Computed values

PET-OMat-S (machine-learned potential) gives zinc-blende SiGe (F-43m) a volume of 22.0 Å3/atom.

PBE+rVV10L predicts that Ba₂O₆TaTi (P4/mmm) ((001) plane strained biaxially by -1%) has a volume of 13.4 Å3/atom.

r²SCAN+rVV10 gives α-hexaboron monoxide (uniaxially strained by +0.8% along [11̄00]) a volume of 7.3 Å3/atom. Experiment gives unstrained B6O (R-3m) a volume of 7.37 Å³/atom (diffraction).

MACE-MPA-0 (machine-learned potential) gives Sr3Mn2O5Br2 (I4/mmm) (remark: doubtful: it relaxed to a cell whose proportions differ from the given one's by over 8%) a volume of 19.5 Å3/atom.

DFT-PBEsol predicts that PdPt2Co3O6 (C2/m) has a volume of 10.1 Å3/atom.

PET-OMat-S (machine-learned potential) gives Pt3NiGe2Si2 (Pm) a volume of 15.3 Å3/atom.

DFT-PBEsol predicts that ThPd (Pnma) (+1% biaxial strain in the (001) plane) has a volume of 23.7 Å3/atom. Measurements on unstrained ThPd (Pnma) find a volume of 24.25 Å³/atom (diffraction).

DFT-PBE predicts that GeHf₅N₈ (Pm) has a volume of 15.6 Å3/atom.